Simulation summary

When tetragonal BeCu₂GeS₄ (I4̄, no. 82) (-1.5% biaxial strain in (001), no Poisson relaxation) is calculated with HSE, the theoretical lowest direct band-gap energy E_dir is 2.654 eV, the median ħω of optical transitions is 7.129 eV, the energy difference ΔE with respect to the unstrained lattice is 4.346 meV atom⁻¹ and the mean in-plane stress σ_∥ (positive = tensile) is -2.986 GPa. When triclinic C₄H₆N₂S₄ (P1̄, no. 2) (at 1 GPa) is calculated with rVV10 (remark: doubtful), the electron effective mass is 2.99 m_e. We ran r²SCAN on rhombohedral BiFe₂O₆Sc (R3, no. 146) (spin polarisation off) and found that its atomic volume is 10.5 Å3/atom. When triclinic C₁₉Cr₂Fe₃O₁₉Sb₂ (P1̄, no. 2) (ε_[010] = -3%, uniaxial) is calculated with r2SCAN+rVV10, the atomic volume is 15.0 Å3/atom. In experiments on unstrained C19Cr2Fe3O19Sb2 (P-1), the volume is 16.67 Å³/atom (293 K, diffraction). When monoclinic AlCu₅ (P2/m, no. 10) (cell parameters taken from NiCu₅) is calculated with HSE, the density of electronic states g(E) within roughly 0.2 eV on either side of the Fermi level is 0.225 states/eV per atom. We ran HSE on Be2Zn2STe3 (Pmm2) and found that its lowest photon energy hν with α ≥ 10 μm⁻¹ is 3.752 eV, its optical reflectance for 589 nm light is 20.78 %, its real refractive index (589 nm) is 2.675, its imaginary refractive index (589 nm) is 0.000, its real refractive index (193 nm) is 2.561 and its imaginary refractive index (193 nm) is 2.755. When SrCd2As2 (P-3m1) is calculated with HSE06@PBE, the theoretical lowest direct band-gap energy E_dir is 0.790 eV. When rhombohedral Li₂NaRh₃Te₆ (R3̄, no. 148) is calculated with MACE-MPA-0+D3(BJ) (machine-learned potential), the ΔE_f is -0.59 eV per atom. We ran DFT-LDA on ZrMoGe4 (F222) and found that its density of electronic states g(E) within roughly 0.2 eV on either side of the Fermi level is 0.358 states/eV per atom. We ran r2SCAN-L on AgCrRh2 (P4/mmm) (on the lattice of MgCrRh2) and found that its density of electronic states g(E) within roughly 0.2 eV on either side of the Fermi level is 1.032 states/eV per atom, its average v_F is 2.398 10⁵ m/s, its spin polarization ratio near the Fermi energy is 24.34 % and its highest spin magnetic moment among all atomic sites is 2.028 μB. We ran GGA-PBEsol on tetragonal Be₄CdS₂Se₃ (I4̄m2, no. 119) and found that its harmonic average of the effective mass of holes over crystal directions is 0.711 m_e, its G_VRH is 41.32 GPa, its VRH Young's modulus is 105.5 GPa, its second-order elastic constant C11 is 142.8 GPa and its second-order elastic constant C12 is 29.43 GPa. When tetragonal Cu₄NiPt₅ (P4/mmm, no. 123) is calculated with DFT-LDA, the theoretical bandgap is 0.00 eV.